DFT results

Formula, Symmetry, Case, Functional, Remark, Result, lab value
ordered Ge0.125Si0.875, R3, "under biaxial strain of -1.5% in the (0001) plane, other dimensions fixed", PBEsol, -, E(ε) − E(0) 5.602 meV/atom; average in-plane stress (σ_xx + σ_yy)/2 (tensile > 0) -3.343 GPa, -
LaIn2N3, P-3m1, P-3m1 order with 33% unlike pairs, LDA, -, calculated E_gap 0.4 eV, -
molybdenum, Im-3m, -, PBE, -, bulk modulus B_0 261 GPa, bulk modulus = 267 GPa
Mo3Ta3C4, P3m1, -, MACE-MPA-0 (machine-learned potential), -, V/N 12 Å3/atom, -
Mg4PBr5, P-62m, -, PET-OMAD-S (machine-learned potential), -, ΔH_f -1.3 eV per atom, -
ordered K0.5Na0.5ZnF3, Fm-3m, uniaxially strained by +3% along [001], PBE, -, E(ε) − E(0) 3.005 meV/atom; uniaxial tensile stress (negative in compression) 2.535 GPa, -
FeMnRb2F8, P21/c, -, PBE+U, -, ΔH_f -2.9 eV per atom, -
ordered Hf0.5Ti0.5NbN2, P2/m, biaxially strained by -1.5% in the (001) plane, r2SCAN, -, cell parameter a 5.273 Å; lattice parameter b 3.058 Å; cell length c 5.494 Å; mass density 9.267 g/cm3; mean nearest-neighbour distance 2.159 Å; shortest Hf–neighbor distance in the first coordination shell 2.169 Å, -
PbAs2S4, Pnma, -, HSE06, -, calculated E_gap 1.4 eV, -
ordered In0.75Ga0.125Al0.125N, P3m1, -, GFN1-xTB (tight binding), -, "C44 26.69 GPa; Hill-averaged Poisson ratio 0.322; hardness (Vickers, empirical estimate) 4.979 GPa; aggregate compressional wave velocity V_P 4.646 km/s; polycrystalline transverse sound velocity 2.379 km/s; Debye temperature Θ_D from the average sound velocity 314.9 K", -
CuAu-ordered GaP0.5As0.5, -, -, PBE+SOC, without LO-TO splitting, maximum zone-center phonon frequency (no LO-TO splitting) 336 cm^-1, -
Al6WTi, C2/m, -, PBEsol, -, density of states within about 0.2 eV of the Fermi energy 0.238 states/eV per atom, -
AlRuLa2O6, P4/mmm, P = 12 GPa, TPSS, -, magnetic moment 0.1 μB per atom, -
NbScN2I2, P-6m2, -, rSCAN, -, V/N 21 Å3/atom, -
Al5Sn, C2/m, -, SevenNet-0 (machine-learned potential), doubtful: it relaxed to a cell whose proportions differ from the given one's by over 8%, V/N 19 Å3/atom, -
Sr2OCl2, Cmmm, -, r2SCAN, -, mass density 3.619 g/cm3; mean nearest-neighbour distance 2.706 Å; cell parameter a 5.064 Å; lattice parameter b 13.68 Å; cell length c 3.473 Å; average nearest-neighbor distance at the 12-coordinate Cl site 3.304 Å, -
rubidium tungstate, Fd-3m, -, PBE, -, ΔH_f -2.1 eV per atom, -
GaAlB2N4, Cm, "+3% uniaxial strain along [001], other dimensions held", PBEsol, -, static dielectric constant ε_0 11, -
Nb5TaN6, P-6m2, biaxially strained by +2.4% in the (0001) plane, PBE, -, cell parameter a 3.052 Å; cell length c 16.52 Å; mass density 9.090 g/cm3; mean nearest-neighbour distance 2.233 Å; shortest Ta–neighbor distance in the first coordination shell 2.232 Å; maximum first-shell Ta–neighbour separation r_max 2.232 Å, -
Ga3P2N, Cmc21, uniaxially strained by +2.4% along [001], PBE, -, calculated E_gap 1.5 eV, -
B2 TiRu, Pm-3m, at 2.5 GPa, PET-OMat-S (machine-learned potential), -, V/N 14 Å3/atom, TiRu (Pm-3m) at ambient pressure: volume = 14.47 Å³/atom (diffraction)
Mn2CuNiIn8, P422, -, MACE-MPA-0 (machine-learned potential), -, C44 24.72 GPa; Hill-averaged Poisson ratio 0.308; aggregate compressional wave velocity V_P 3.390 km/s; polycrystalline transverse sound velocity 1.787 km/s; Debye temperature Θ_D from the average sound velocity 217.9 K, -
BiK4AsCl12, R-3m, -, PBEsol, -, ΔH_f -1.3 eV per atom, -
YPaO4, I41/amd, +3% biaxial strain in the (001) plane, r2SCAN, -, static dielectric constant ε_0 27, -